Q: What does DFT-r2SCAN give for kesterite Ag2ZnGeS4?
A: The calculated smallest direct band-gap energy Eg,dir is 1.45 eV.
Experimentally, Ag2ZnGeS4 (tetragonal, I-42m) has a band gap of 2.5 eV.

Task: estimate the HSEsol result for InSbSe (Pnma).
Answer: calculated smallest direct band-gap energy Eg,dir 1.36 eV, theoretical density 6.07 g/cc and E_hull (compound itself excluded from the hull) -10 meV per atom

Q: What does r2SCANh give for beta-TaON?
A: The calculated smallest direct band-gap energy Eg,dir is 3.30 eV, the calculated SOC-corrected band gap is 3.06 eV, the theoretical density is 11.02 g/cc and the E_hull (compound itself excluded from the hull) is -55 meV per atom.
Measurements on it find a smallest direct gap of 2.67 eV (powder, optical) and a band gap of 2.4 eV (powder, diffuse reflectance).

Task: estimate the DFT-HSE06 result for BaSnS2 (P21/c).
Answer: calculated smallest direct band-gap energy Eg,dir 2.44 eV and calculated SOC-corrected band gap 2.31 eV
In the lab, it shows a band gap of 2.4 eV (monoclinic).

Q: What does r2SCAN+U give for Ca2CoMoO6 (C2/m)?
A: The calculated smallest direct band-gap energy Eg,dir is 2.00 eV.

Task: estimate the DFT-HSE06 result for MgTeO4 (P2/c).
Answer: calculated smallest direct band-gap energy Eg,dir 3.73 eV and calculated SOC-corrected band gap 3.62 eV

Q: What does DFT-HSE06 give for GeAs2Te4 (R3m)?
A: The calculated smallest direct band-gap energy Eg,dir is 0.05 eV and the calculated SOC-corrected band gap is 0.00 eV.

Task: estimate the DFT-HSE06 result for gamma-TeO2.
Answer: calculated smallest direct band-gap energy Eg,dir 4.47 eV
Experiment gives TeO2 (alpha-TeO2 (paratellurite), P41212) a smallest direct gap of 3.79 eV (powder, diffuse reflectance spectroscopy).

Q: What does DFT-HSE06 give for Zn2Sn2SbAs3 (C2)?
A: The calculated smallest direct band-gap energy Eg,dir is 0.51 eV and the calculated SOC-corrected band gap is 0.39 eV.

Task: estimate the DFT-HSE06 result for Y3Sc2Ga3O12 (Ia-3d).
Answer: calculated smallest direct band-gap energy Eg,dir 5.51 eV and calculated SOC-corrected band gap 5.49 eV

Q: What does DFT-HSE06 give for CaZn4S5 (P3m1)?
A: The calculated smallest direct band-gap energy Eg,dir is 2.86 eV.

Task: estimate the DFT-r2SCAN result for KGaTe2 (Fdd2).
Answer: calculated smallest direct band-gap energy Eg,dir 1.95 eV

Q: What does HSE06+D3 give for InSb3S6 (Cmc21) (NSP calculation)?
A: The calculated smallest direct band-gap energy Eg,dir is 2.02 eV and the theoretical density is 4.58 g/cc.

Q: What does DFT-HSE06 give for Mo7CS16 (Cm)?
A: The calculated smallest direct band-gap energy Eg,dir is 0.60 eV and the calculated SOC-corrected band gap is 0.60 eV.

Task: estimate the DFT-HSE06 result for GaOF (P41212).
Answer: calculated smallest direct band-gap energy Eg,dir 5.12 eV, theoretical density 5.07 g/cc and E_hull (compound itself excluded from the hull) 9 meV per atom

Task: estimate the DFT-HSE06 result for Sr7Zr(BO3)6 (R-3).
Answer: calculated smallest direct band-gap energy Eg,dir 5.89 eV and calculated SOC-corrected band gap 5.86 eV

Task: estimate the DFT-HSE06 result for marcasite-type RuTe2 (Pnnm).
Answer: calculated smallest direct band-gap energy Eg,dir 1.71 eV and calculated SOC-corrected band gap 0.97 eV
In experiments on RuTe2 (phase not stated), the band gap is 0.25 eV.

Task: estimate the DFT-r2SCAN result for LaSbS3 (P21/c).
Answer: calculated smallest direct band-gap energy Eg,dir 2.13 eV

Task: estimate the r2SCAN+rVV10 result for AgHg2AlSe4 (I-42m).
Answer: calculated smallest direct band-gap energy Eg,dir 0.42 eV

Q: What does DFT-HSE06 give for Pb2Zr3O8 (C2/m)?
A: The calculated smallest direct band-gap energy Eg,dir is 4.56 eV.

Q: What does DFT-HSE06 give for TmAgMo2O8 (P4/nnc) (remark: 4f levels left out)?
A: The calculated smallest direct band-gap energy Eg,dir is 4.32 eV.

Task: estimate the DFT-HSE06 result for YTiSbO6 (Pna21).
Answer: calculated smallest direct band-gap energy Eg,dir 4.51 eV and calculated SOC-corrected band gap 4.42 eV

Q: What does DFT-HSE06 give for HoInGe2O7 (C2) (remark: 4f levels left out)?
A: The calculated smallest direct band-gap energy Eg,dir is 4.74 eV and the calculated SOC-corrected band gap is 4.74 eV.

Q: What does DFT-HSE06 give for LaNb7O12 (P21/c)?
A: The calculated smallest direct band-gap energy Eg,dir is 1.24 eV, the calculated SOC-corrected band gap is 1.24 eV, the theoretical density is 6.60 g/cc and the E_hull (compound itself excluded from the hull) is 1 meV per atom.